DFT (PBEsol) predicts that Ga3V3N8 in P-6 (-1.6% uniaxial strain along [11-20]) has a strain energy Es of 1.006 meV per atom and a σ (uniaxial, tension positive) of -1.556 GPa. DFT-LDA gives CsRbSnF₆ in P3m1, No. 156 (remark: doubtful) a directionally averaged hole effective mass (harmonic mean) of 1.775 m₀. DFT (PBEsol) predicts that HfMoC in P3m1, No. 156 has a N(E) within ~0.2 eV of EF of 0.685 states/eV per atom, an avg. Fermi velocity vF of 2.183 10⁵ m/s, a free-carrier plasma energy averaged over all directions of 2.455 eV, a Drude plasma frequency for light polarized in the basal plane of 2.559 eV, an intraband plasma frequency ωp (E ∥ c) of 2.231 eV and a direction-averaged resistivity scaling figure of merit (ρ0λ) of 18.32 10⁻¹⁶ Ω m². DFT (PBEsol) gives Zr₃Fe₄Sb₂ in P-62m, No. 189 (at 6 GPa) a unit-cell parameter a of 6.480 angstrom, a length of lattice vector c of 3.897 angstrom, a ρ_calc of 8.678 g/cm^3, a mean NN distance of 2.458 angstrom, a shortest Zr–neighbor distance in the first coordination shell of 2.427 angstrom and a maximum distance from Zr to its first-shell neighbors of 2.427 angstrom. rev-vdW-DF2 predicts that ordered TiS₀.₅SeTe₀.₅ in P3m1, No. 156 (+3% biaxial strain in the (0001) plane, other dimensions held) has a mean NN distance of 2.589 angstrom, a shortest Te–neighbor distance in the first coordination shell of 2.826 angstrom and a maximum distance from Te to its first-shell neighbors of 2.826 angstrom. When AlCl3 (C2/m) is measured, the volume is 22.09 Å³/atom (diffraction). MACE-MPA-0+D3(BJ) (machine-learned potential) gives AlCl₃ in C2/m, No. 12 a mean atomic volume of 22.9 A^3/atom. PBE+D3(BJ) gives NbWS₃Te in P3m1, No. 156 (-1.6% biaxial strain in the (0001) plane) a N(E) within ~0.2 eV of EF of 0.474 states/eV per atom, a strain energy Es of 7.961 meV per atom and a mean in-plane stress (negative in compression) of -3.970 GPa. DFT (PBEsol) gives SnZnTe2 in Cm a theoretical band-gap energy of 0.00 eV.